With PBEsol, we obtain for Ag4Zn (Immm, orthorhombic) (remark: without LO-TO splitting) a maximum zone-center phonon frequency (no LO-TO splitting) of 170 cm^-1.
With HSE06, we obtain for A15 Cr3Si (remark: without LO-TO splitting) a maximum zone-center phonon frequency (no LO-TO splitting) of 440 cm^-1.
Calculations on CsRbO2Cl (Cm, monoclinic) with HSE06 (remark: without LO-TO splitting) yield a maximum zone-center phonon frequency (no LO-TO splitting) of 1262 cm^-1.
With r2SCAN, we obtain for zinc blende CoN (-1.5% uniaxial strain parallel to [110]) (remark: without LO-TO splitting) a maximum zone-center phonon frequency (no LO-TO splitting) of 649 cm^-1.
With HSE06, we obtain for Sr2ThLi2S5 (C2/m, monoclinic) (remark: without LO-TO splitting) a maximum zone-center phonon frequency (no LO-TO splitting) of 396 cm^-1.
With PBEsol, we obtain for RbNbO3 (R3m, rhombohedral) (remark: without LO-TO splitting) a maximum zone-center phonon frequency (no LO-TO splitting) of 573 cm^-1.
With BEEF-vdW, we obtain for Hg4Se3Te (R3m, rhombohedral) (remark: without LO-TO splitting) a maximum zone-center phonon frequency (no LO-TO splitting) of 153 cm^-1.
Calculations on MgWO4 (P21/c, monoclinic) with HSE06 (remark: without LO-TO splitting) yield a maximum zone-center phonon frequency (no LO-TO splitting) of 1065 cm^-1. In experiments on MgWO4 (P2/c), the highest zone-centre phonon is 917 cm⁻¹ (Raman spectroscopy).
With vdW-DF2, we obtain for Sc4Te3 (R-3m, rhombohedral) (remark: without LO-TO splitting) a maximum zone-center phonon frequency (no LO-TO splitting) of 204 cm^-1.
Calculations on Sc5Ni3 (P4/mmm, tetragonal) with PET-OMat-S (machine-learned potential) (remark: without LO-TO splitting) yield a maximum zone-center phonon frequency (no LO-TO splitting) of 249 cm^-1.
Calculations on MoPt3Al2 (P4/mmm, tetragonal) (in the MoRh3Al2 lattice) with PET-OMat-S (machine-learned potential) (remark: without LO-TO splitting) yield a maximum zone-center phonon frequency (no LO-TO splitting) of 363 cm^-1.
Calculations on In2GaAs2Bi (Cm, monoclinic) with PET-OMAD-S (machine-learned potential) (remark: without LO-TO splitting) yield a maximum zone-center phonon frequency (no LO-TO splitting) of 238 cm^-1.
With HSE06, we obtain for InGa2Al3As6 (P3m1, trigonal) (biaxially strained by +3% in the (0001) plane) (remark: without LO-TO splitting) a maximum zone-center phonon frequency (no LO-TO splitting) of 374 cm^-1.
Calculations on ZrMo3C4 (I4/mmm, tetragonal) with PBEsol (remark: without LO-TO splitting) yield a maximum zone-center phonon frequency (no LO-TO splitting) of 692 cm^-1.
Calculations on Al3B2As5 (R3m, rhombohedral) (biaxially strained by -1.2% in the (10-10) plane) with HSE06 (remark: without LO-TO splitting) yield a maximum zone-center phonon frequency (no LO-TO splitting) of 693 cm^-1.
Calculations on Ge2As2Te5 (P-3m1) (-1.6% biaxial strain in the (10-10) plane) with r2SCAN+rVV10 (remark: without LO-TO splitting) yield a maximum zone-center phonon frequency (no LO-TO splitting) of 196 cm^-1.
With HSE06, we obtain for CaAuCu (Imm2, orthorhombic) (remark: without LO-TO splitting) a maximum zone-center phonon frequency (no LO-TO splitting) of 201 cm^-1.
Calculations on ZnCd4Se5 (I-4, tetragonal) with r2SCAN (remark: without LO-TO splitting) yield a maximum zone-center phonon frequency (no LO-TO splitting) of 201 cm^-1.
With PBEsol, we obtain for Sr2Zn3Al (P-6m2, hexagonal) (remark: without LO-TO splitting) a maximum zone-center phonon frequency (no LO-TO splitting) of 245 cm^-1.
With PET-OMat-S (machine-learned potential), we obtain for TaW3Mo4 (Pmmm, orthorhombic) (biaxially strained by -1.5% in the (100) plane) (remark: without LO-TO splitting) a maximum zone-center phonon frequency (no LO-TO splitting) of 270 cm^-1.
With SevenNet-l3i5+D3(BJ) (machine-learned potential), we obtain for BaCaPF (P4/nmm) (remark: without LO-TO splitting) a maximum zone-center phonon frequency (no LO-TO splitting) of 303 cm^-1.
Calculations on Cs4Na4PoTe3 (I4mm, tetragonal) with r2SCAN (remark: without LO-TO splitting) yield a maximum zone-center phonon frequency (no LO-TO splitting) of 177 cm^-1.
Calculations on Cu2ZnGeS3Te (Cm, monoclinic) with SevenNet-l3i5+D3(BJ) (machine-learned potential) (remark: without LO-TO splitting) yield a maximum zone-center phonon frequency (no LO-TO splitting) of 338 cm^-1.
Calculations on HfVInC (P-3m1, trigonal) with PET-OMAD-S (machine-learned potential) (remark: without LO-TO splitting) yield a maximum zone-center phonon frequency (no LO-TO splitting) of 657 cm^-1.
With PBEsol, we obtain for Zn4SSeTe2 (P3m1, trigonal) (remark: without LO-TO splitting) a maximum zone-center phonon frequency (no LO-TO splitting) of 303 cm^-1.
With PBEsol, we obtain for Sc2MnCo2Sn (P-3m1, trigonal) (remark: without LO-TO splitting) a maximum zone-center phonon frequency (no LO-TO splitting) of 271 cm^-1.
Calculations on SrCaNCl (R-3m, rhombohedral) with HSE06 (remark: without LO-TO splitting) yield a maximum zone-center phonon frequency (no LO-TO splitting) of 490 cm^-1.
Calculations on Ca2CdIBr5 (Cm, monoclinic) (+1.2% uniaxial strain parallel to [010]) with HSE06+D3(BJ) (remark: without LO-TO splitting) yield a maximum zone-center phonon frequency (no LO-TO splitting) of 239 cm^-1.
With PBEsol, we obtain for MgZnO2 (P63mc, hexagonal) (P = 6 GPa) (remark: without LO-TO splitting) a maximum zone-center phonon frequency (no LO-TO splitting) of 662 cm^-1.
With PBEsol, we obtain for BeZn4SSe4 (R3m, rhombohedral) (remark: without LO-TO splitting) a maximum zone-center phonon frequency (no LO-TO splitting) of 526 cm^-1.
With MACE-MPA-0 (machine-learned potential), we obtain for V2GaC (R3m, rhombohedral) (remark: without LO-TO splitting) a maximum zone-center phonon frequency (no LO-TO splitting) of 524 cm^-1.
With PBEsol, we obtain for YCuNiB2C (I-4m2) (remark: without LO-TO splitting) a maximum zone-center phonon frequency (no LO-TO splitting) of 1349 cm^-1.